{"formula": "Be1 Ga2 P4 Sn1(114) slab", "sg": "#82", "xc": "r²SCAN", "surface energy [J/m2]": 1.10}
{"formula": "SrAl4O7 (110) [C2/c]/CaAl4O7 (110) [C2/c] interface, lattice match 2", "xc": "r2SCAN+rVV10 with HSE06 band edges", "valence offset (film less substrate) [eV]": 0.151, "conduction offset (film less substrate) [eV]": -0.137}
{"formula": "tungsten hemiboride", "sg": "#140", "xc": "GGA-PBEsol", "volume [Å³/atom]": 12.1, "measured": "volume = 12.26 Å³/atom (diffraction)"}
{"formula": "Fe3 Mn2 Si1", "sg": "#166", "xc": "r²SCAN", "volume [Å³/atom]": 12.7}
{"formula": "Pd (110) [Fm-3m]/CdTe (110) [F-43m] interface", "xc": "r2SCAN+rVV10", "shortest distance across [Å]": 2.60, "interface dipole [eV]": 0.635}
{"formula": "MoO2 (010) [P21/c]/Al2O3 (0001) [R-3c] interface", "xc": "r2SCAN+rVV10", "shortest distance across [Å]": 1.86, "interface dipole [eV]": 0.174}
{"formula": "Fe2 La1 O5 Ra1", "sg": "#25", "xc": "r²SCAN", "calculated least direct gap [eV]": 0.66}
{"formula": "VRh3 (110) [Pm-3m]/LaAlO3 (11-20) [R-3c] interface", "xc": "r2SCAN+rVV10", "shortest distance across [Å]": 1.80, "interface dipole [eV]": 0.494}
{"formula": "CaPtF6 (01-12) [R-3]/BiNbO4 (010) [Pnna] interface", "xc": "r2SCAN+rVV10", "work of separation [J/m²]": 0.222, "shortest distance across [Å]": 3.07, "interface dipole [eV]": 0.105}
{"formula": "Fe (110) [Im-3m]/CaO2H2 (0001) [P-3m1] interface, lattice match 2", "xc": "r2SCAN+rVV10", "shortest distance across [Å]": 2.05, "interface dipole [eV]": 2.70}
{"formula": "NaI (100) [Fm-3m]/PbS (100) [Fm-3m] interface", "xc": "r2SCAN+rVV10 with HSE06 band edges", "valence offset (film less substrate) [eV]": -1.58, "conduction offset (film less substrate) [eV]": 2.45}
{"formula": "CdTe (100) [F-43m]/HgCdTe2 (001) [P-4m2] [zincblende (100)] interface", "xc": "r2SCAN+rVV10", "work of separation [J/m²]": 0.678, "shortest distance across [Å]": 2.82, "interface dipole [eV]": 0.000555}
{"formula": "RhTe (10-10) [P63/mmc]/AlGaN2 (100) [Pmc21] [wurtzite (11-20)] interface", "xc": "r2SCAN+rVV10", "shortest distance across [Å]": 2.13, "interface dipole [eV]": 0.239}
{"formula": "P63/mmc Ti(10-11) on Fm-3m Li2S(110), fit 3", "xc": "r2SCAN+rVV10", "shortest distance across [Å]": 2.48, "interface dipole [eV]": 1.59}
{"formula": "In0.8125Ga0.1875As/In0.25Al0.75As0.5Sb0.5 on In0.75Al0.25As(001)", "xc": "HSE06+SOC", "electron barrier from the first layer into the second [eV]": 1.17, "hole barrier from the first layer into the second [eV]": -0.0365, "calculated first layer's gap [eV]": 0.406, "calculated second layer's gap [eV]": 1.54}
{"formula": "KMgF3 (100) [Pm-3m]/SrO2 (001) [I4/mmm] interface", "xc": "r2SCAN+rVV10", "work of separation [J/m²]": 0.470, "shortest distance across [Å]": 2.39, "interface dipole [eV]": 0.352}